| formula | space group | system | experimental value | functional | remark | result |
|---|---|---|---|---|---|---|
| Al2GaInN4 | No. 8 | - | - | r2SCAN | - | volumetric mass density 5.173 g cm⁻³; mean distance to the closest neighbouring atom 1.921 Å; a 10.68 Å; unit cell dimension b 3.212 Å; c 5.595 Å; β (conventional cell) 100.1 ° |
| CdRbSbCl6 | No. 149 | - | - | OFR2 | doubtful | orientationally averaged effective hole mass (harmonic average) 7.877 m_e |
| RbHgBiBr6 | P312 | - | - | r2SCAN | - | mean high-frequency relative permittivity 3.537; directionally averaged long-wavelength refractive index 1.881; Δn (ne − no) -0.228 |
| GaB4P4Sb | No. 44 | - | - | optB88-vdW | doubtful: it includes the strain energy of another functional's geometry | enthalpy of formation -0.11 eV atom⁻¹ |
| Al2La2Se3S | No. 6 | - | - | HSE06 | - | mean Se NN distance 2.552 Å; mean S NN distance 2.657 Å |
| GaCuY2 | No. 225 | - | - | PBEsol | doubtful: two programs disagree under PBEsol | electron-phonon resistivity at 300 K 112.0 μΩ·cm |
| Li3Cs2I5 | No. 12 | - | - | PBEsol | - | mean high-frequency relative permittivity 3.425; directionally averaged long-wavelength refractive index 1.851 |
| V2HfS2Se3Te | No. 8 | - | - | optPBE-vdW | - | mean atomic volume 22.8 Å^3/atom |
| Pb4S3Te | No. 160 | - | - | r²SCAN+SOC | doubtful: it relaxed to a cell whose proportions differ from the given one's by over 8% | calculated minimum direct band gap 1.134 eV |
| TiBaF6 | No. 166 | - | - | evGW@r²SCAN | - | calculated bandgap 10.79 eV |
| AlGaHgTe3Se | No. 1 | - | - | r2SCAN | - | orientationally averaged effective hole mass (harmonic average) 0.284 m_e; highest Γ-point phonon frequency of the simulation cell 338.5 cm^-1 |
| InFe3 | No. 221 | - | - | r²SCAN+SOC | - | N(E) within ~0.2 eV of EF 0.598 states/eV per atom; maximum atom-resolved spin moment 2.716 μB; largest orbital moment magnitude on any atom 0.056 μB |
| InNbO4 | F-43m | - | - | HSE06 | - | enthalpy of formation -2.24 eV atom⁻¹ |
| NbTa3AsSb3 | No. 8 | - | - | PET-OMAD-S (machine-learned potential) | - | enthalpy of formation -0.20 eV atom⁻¹ |
| Cd3Ca2SrO6 | No. 12 | - | - | EV93 | doubtful | orientationally averaged effective hole mass (harmonic average) 1.048 m_e |
| In3GaN4 | P-4m2 | - | - | mTASK | - | calculated bandgap 0.56 eV |
| catangasite (Ca3Ga3Si2TaO14) | - | - | volume 12.34 Å³/atom (293 K, diffraction) | SevenNet-0 (machine-learned potential) | - | mean atomic volume 12.8 Å^3/atom |
| zinc blende ZnS | No. 216 | (111)-plane biaxial strain: -0.5% | unstrained ZnS (zinc blende, F-43m): band gap 3.7 eV | PBEsol+D3 | - | calculated bandgap 2.21 eV |
| Lu3H3I2ClBr3 | No. 8 | - | - | rVV10 | - | orientationally averaged effective hole mass (harmonic average) 1.405 m_e; G_Hill 16.73 GPa; isotropic Young's modulus in the Voigt–Reuss–Hill (VRH) scheme 42.36 GPa; ν_VRH 0.266 |
| HfPtAg | I4mm | - | - | RPA@PBEsol | doubtful: it includes the strain energy of another functional's geometry | enthalpy of formation -0.69 eV atom⁻¹ |
| InAl2As2Bi | No. 156 | constrained to the InAl2As2Sb lattice | - | PBEsol+D3 | - | calculated bandgap 0.00 eV |
| Au3PdSc2 | No. 99 | - | - | HISS | - | N(E) within ~0.4 eV of EF 0.357 states/eV per atom |
| Pd2Au3Ni3 | No. 21 | - | - | HSE06 | - | mean atomic volume 15.0 Å^3/atom |
| cadmoselite (CdSe) | - | at 8 GPa | CdSe (hexagonal, P63mc) at ambient pressure: band gap 1.74 eV | GW (G₀W₀@PBE) | - | calculated minimum direct band gap 1.535 eV |